Volume: theory against experiment

Ti2O(PO4)2 (P-1): calculated: r²SCAN 15.27 Å³/atom | expt.: 14.88 Å³/atom (diffraction)
C49 HfSi2 (Cmcm): calculated: r2SCAN+D4 16.05 Å³/atom; DFT-LDA 15.54 Å³/atom; HSE 16.21 Å³/atom; r²SCAN 16.19 Å³/atom; SG4 15.84 Å³/atom; GGA-PBEsol 15.87 Å³/atom; vdW-DF-cx 16.22 Å³/atom; GGA-PBE 16.39 Å³/atom | expt.: 16.23 Å³/atom (diffraction)
L21 Cu2TiIn: calculated: HSE 15.06 Å³/atom; PBEsol+SOC 14.65 Å³/atom; GGA-PBE 15.35 Å³/atom; GGA-PBEsol 14.65 Å³/atom; r2SCAN+rVV10 14.71 Å³/atom; r²SCAN 14.88 Å³/atom; DFT-LDA 14.12 Å³/atom; SCAN 14.68 Å³/atom | expt.: 15.05 Å³/atom (diffraction)
C5H7Cl2N5O (Pnma): calculated: r2SCAN+rVV10 10.64 Å³/atom | expt.: 10.86 Å³/atom (100 K, diffraction)